First-principles data

| Compound | Symmetry | Case | Functional | Remark | Result | experiment |
|---|---|---|---|---|---|---|
| ordered Ba0.5Sr0.5NiZnSiGe | No. 21 | (1,1) superlattice | DFT (r2SCAN) | - | heat of formation -0.41 eV/atom | - |
| MoAs | I41md | - | DFT (r2SCAN) | - | volume 16.2 Å3/atom | - |
| RuPtCoNi2Al3 | R3m | 1 + 1 superlattice | DFT (PBEsol) | - | computed energy band gap 0.00 eV | - |
| ScInAl2Sb4 | No. 156 | (1,1) superlattice | DFT (r2SCAN) | - | heat of formation -0.23 eV/atom | - |
| Ba2CuAgSb2 | No. 164 | (2,2) superlattice | DFT (r2SCAN) | - | K0 46 GPa | - |
| ZrWSe4 | No. 160 | (2,2) superlattice | rVV10 | - | mean density of states in a window of roughly ±0.4 eV centred on EF 0.284 states/eV per atom; G_VRH 21.55 GPa; polycrystalline Young's modulus (Hill) 55.60 GPa; elastic stiffness constant C11 126.6 GPa; elastic stiffness constant C12 50.97 GPa; elastic stiffness constant C13 12.87 GPa | - |
| MoSi2-type Au2Al | - | - | DFT (r2SCAN) | - | elastic stiffness constant C33 211.1 GPa; elastic stiffness constant C44 45.98 GPa; Poisson's ratio νH in the Hill approximation 0.406; vL (polycrystal) 3.639 km/s; transverse wave speed cT in a polycrystalline solid 1.450 km/s; ΘD (elastic) 192.6 K | - |
| YLuBiO2 | No. 67 | (2,2) superlattice | DFT (r2SCAN) | - | mean separation ⟨d⟩ between lutetium and its 4 closest neighbors 2.185 Å | - |
| TaNi3Ga2 | No. 123 | - | PET-OMat-S (machine-learned potential) | - | elastic stiffness constant C44 101.2 GPa; Γ-point frequency of the computational cell's topmost phonon branch 221.6 cm⁻¹; Poisson's ratio νH in the Hill approximation 0.367; vL (polycrystal) 4.716 km/s; transverse wave speed cT in a polycrystalline solid 2.163 km/s; ΘD (elastic) 309.0 K | - |
| MgAsP | No. 21 | (2,2) superlattice | DFT (r2SCAN) | - | volume 22.8 Å3/atom | - |
| ordered Cs0.5K0.5GaPb | No. 99 | - | DFT (PBEsol) | - | volume 33.9 Å3/atom | - |
| LiCuGeSe3 | No. 1 | (2,2) superlattice | DFT (r2SCAN) | doubtful: it includes the strain energy of another functional's geometry | heat of formation -0.60 eV/atom | - |
| Hf2ZrTiN2 | Pm | 1 + 1 superlattice | SG4 | doubtful: it includes the strain energy of another functional's geometry | heat of formation -1.30 eV/atom | - |
| NbIrSi | Pnma | - | DFT (PBEsol) | - | volume 14.6 Å3/atom | volume 14.76 Å³/atom (diffraction) |
| tetragonal PbTiO3 | - | - | mBEEF | - | volume 14.0 Å3/atom | volume 12.66 Å³/atom (90 K, diffraction) |
| Nb2NiRu | No. 123 | (1,1) superlattice | SevenNet-l3i5 (machine-learned potential) | - | elastic stiffness constant C44 34.10 GPa; Poisson's ratio νH in the Hill approximation 0.439; vL (polycrystal) 5.130 km/s; transverse wave speed cT in a polycrystalline solid 1.688 km/s; ΘD (elastic) 229.5 K | - |